First-principles data

crystal	space group	system	experiment	theory	remark	result
Ti2CoAl2	R3m	-	-	r2SCAN meta-GGA	-	computed band gap 0.0 eV
cubic germanium selenide	-	at 2 GPa	GeSe (Pnma) at ambient pressure: volume 22.57 Å³/atom (diffraction)	r2SCAN+rVV10	-	volume 21 Å³/atom
InAl2As3	Imm2	under uniaxial strain of +1% in the [001] direction	-	DFT (PBEsol)	doubtful	mean electronic relative permittivity 11.00; long-wavelength refractive index (mean over directions) 3.317
W6CoMn2Ni3	P4mm	-	-	PET-OMat-S (machine-learned potential)	-	volume 14 Å³/atom